Q: What does EV93 give for La$_6$GeTe$_3$S$_2$ (C2/m, no. 12) (+2.4% axial strain in the [010] direction)?
A: The DOS near E$_F$ (about ±0.4 eV) is 0.521 states/eV per atom.

Q: What does DFT-r2SCAN give for L12 TiCo$_3$ (biaxially strained by +3% in the (110) plane) (remark: doubtful)?
A: The magnetic moment per atom is 0.70 μB per atom.

Q: What does DFT-PBEsol give for CeCu2Si2 (I4/mmm, #139) (pressurized to 12 GPa)?
A: The DOS near E$_F$ (about ±0.2 eV) is 0.943 states/eV per atom.

Task: estimate the DFT-r2SCAN result for Fe$_3$B (triiron boride) (I$\bar{4}$2m, no. 121) (+3% biaxial strain parallel to (001), zero out-of-plane strain).
Answer: DOS near E$_F$ (about ±0.4 eV) 0.565 states/eV per atom, spin polarization near the Fermi level -35.78 % and maximum local spin moment 2.576 μ_B

Q: What does GFN1-xTB (tight binding) give for Pb$_3$SnSe$_4$ (C2/m, no. 12) (at p = 1 GPa)?
A: The volume per atom is 24.7 A^3/atom.

Task: estimate the r2SCAN+SOC result for NaLuTe2 (P63/mmc).
Answer: volume per atom 31.2 A^3/atom

Q: What does DFT-r2SCAN give for Y$_4$As$_3$Bi (Cmmm, no. 65)?
A: The mass per unit volume is 6.222 g/cc, the average distance from each atom to its closest neighbor is 2.935 Å, the unit-cell edge length a is 8.438 Å, the lattice constant b is 11.90 Å, the c-axis lattice parameter is 4.194 Å and the average nearest-neighbor distance at the 6-coordinate As site is 2.949 Å.

Q: What does DFT-HSE06 give for Li$_5$PS (P4/mmm, no. 123)?
A: The unit-cell edge length a is 4.045 Å, the c-axis lattice parameter is 5.963 Å, the mass per unit volume is 1.663 g/cc and the average distance from each atom to its closest neighbor is 2.484 Å.

Task: estimate the DFT-HSE06 result for CsNa2VO4 (I-42m).
Answer: electron band mass 1.58 m₀

Q: What does DFT-PBEsol give for Tl2MnFCl3 (Immm) (remark: not the ground state)?
A: The volume per atom is 24.0 A^3/atom.

Task: estimate the DFT (LDA) result for TaW3C2N2 (Cm).
Answer: DOS near E$_F$ (about ±0.2 eV) 0.224 states/eV per atom

Task: estimate the MACE-MPA-0 (machine-learned potential) result for Tl$_2$LiCrH$_6$ (P$\bar{3}$m1, no. 164).
Answer: G$_{Hill}$ 4.41 GPa, isotropic Young's modulus in the Voigt–Reuss–Hill (VRH) scheme 10.62 GPa, elastic stiffness c11 21.62 GPa, elastic stiffness c12 7.87 GPa, elastic stiffness c13 -9.57 GPa and elastic stiffness c33 33.55 GPa

Q: What does PBEsol+DMFT give for TiCrSb (Pnma, no. 62)?
A: The calculated band gap is 0.00 eV.

Q: What does GW (G₀W₀@PBEsol) give for C$_{14}$H$_{14}$F$_2$N$_2$OZn (P$\bar{1}$, no. 2)?
A: The calculated lowest direct bandgap is 3.868 eV.

Task: estimate the DFT-PBEsol result for IrSn$_4$ (Ccce, no. 68) (biaxially strained by -1.2% in the (010) plane).
Answer: volume per atom 22.4 A^3/atom
As measured, unstrained IrSn4 (I41/acd) has a volume of 22.66 Å³/atom (diffraction).

Task: estimate the GAM result for C$_{14}$H$_{14}$N$_4$O$_4$ (P$\bar{1}$, no. 2) (biaxially strained by +3% in the (100) plane) (remark: doubtful).
Answer: electron band mass 6.56 m₀

Task: estimate the r2SCAN50 result for thortveitite-type Sc2Ge2O7 (C2/m) (at 12 GPa).
Answer: energy at which optical absorption first reaches 10 per micrometre 10.41 eV, reflectance R at λ = 589 nm 6.285 %, n at 589 nm 1.669, absorption index k at 589 nm 0.000, n at 193 nm 1.775 and absorption index k at 193 nm 0.000
In the lab, Sc2Ge2O7 (C2/m) at ambient pressure shows a refractive index of 1.847.

Q: What does MS1 give for Lu3RhO (R-3c) (remark: doubtful: it includes the strain energy of another functional's geometry)?
A: The E$_{form}$ is -1.55 eV atom⁻¹.

Task: estimate the OFR2 result for Y2Cu2S (P-6m2).
Answer: DOS near E$_F$ (about ±0.2 eV) 0.578 states/eV per atom

Q: What does DFT (LDA) give for Sn2SBr2 (R-3m) (remark: doubtful: it includes the strain energy of another functional's geometry)?
A: The E$_{form}$ is -0.79 eV atom⁻¹.

Q: What does DFT-PBEsol give for BaCuTeF (P4/nmm, no. 129)?
A: The mass per unit volume is 6.547 g/cc, the average distance from each atom to its closest neighbor is 2.637 Å, the unit-cell edge length a is 4.363 Å, the c-axis lattice parameter is 9.261 Å and the average nearest-neighbor distance at the 4-coordinate Te site is 2.644 Å.
Experiment gives BaCuTeF (P4/nmm) a = 4.43, c = 9.371 Å (cell quoted from ICSD entry 245624).

Task: estimate the HSE12s result for Cs$_2$CdSbH (P2$_1$/m, no. 11).
Answer: calculated band gap 1.92 eV

Q: What does MACE-MPA-0 (machine-learned potential) give for HfPd$_2$Co (P4/mmm, no. 123)?
A: The volume per atom is 15.2 A^3/atom.

Task: estimate the Stillinger-Weber (force field) result for ZnHgSeTe (P3m1, no. 156).
Answer: volume per atom 28.0 A^3/atom

Task: estimate the DFT-PBEsol result for Co$_6$Fe$_3$Al$_2$In (Immm, no. 71) (-2.25% axial strain in the [100] direction).
Answer: maximum first-shell In–neighbour separation r$_{max}$ 2.922 Å and mean lateral strain ε$_{lat}$ 0.718 %

Task: estimate the SCAN result for Si$_3$Ge$_4$ (C2/m, no. 12) (at p = 1 GPa).
Answer: calculated band gap 0.74 eV

Q: What does DFT-PBEsol give for LaMo2SiGeC (P4mm)?
A: The elastic stiffness c33 is 282.5 GPa, the elastic stiffness c44 is 92.02 GPa, the ν$_H$ is 0.247, the polycrystalline longitudinal sound velocity is 6.467 km s⁻¹, the S-wave velocity of the polycrystalline material is 3.750 km s⁻¹ and the θ$_D$ from the mean sound velocity is 488.9 K.

Q: What does PET-OMAD-S (machine-learned potential) give for SrAsP$_2$ (P$\bar{1}$, no. 2)?
A: The G$_{Hill}$ is 25.96 GPa, the isotropic Young's modulus in the Voigt–Reuss–Hill (VRH) scheme is 65.54 GPa, the ν$_H$ is 0.262, the polycrystalline longitudinal sound velocity is 4.436 km s⁻¹, the S-wave velocity of the polycrystalline material is 2.518 km s⁻¹ and the θ$_D$ from the mean sound velocity is 294.1 K.

Task: estimate the DFT-PBEsol result for Cu2ZnGeTe4 (I-42m) (+2.25% shear strain between [001] and [100]).
Answer: strain-induced change in total energy 1.456 meV per atom and τ$_{shear}$ 0.763 GPa

Task: estimate the DFT-r2SCAN result for Ta$_4$W$_5$ (I4/mmm, no. 139).
Answer: volume per atom 16.7 A^3/atom

Task: estimate the DFT-r2SCAN result for Fe$_4$Ni$_3$ (I4/mmm, no. 139) (ε = -3.6% along [001], all other strain components zero).
Answer: DOS near E$_F$ (about ±0.2 eV) 0.777 states/eV per atom, spin polarization near the Fermi level -67.57 %, maximum local spin moment 2.824 μ_B, strain-induced change in total energy 14.31 meV per atom and tension-positive uniaxial stress -11.11 GPa

Q: What does DFT-r2SCAN give for Hf2ZnC (P63/mmc)?
A: The calculated band gap is 0.00 eV.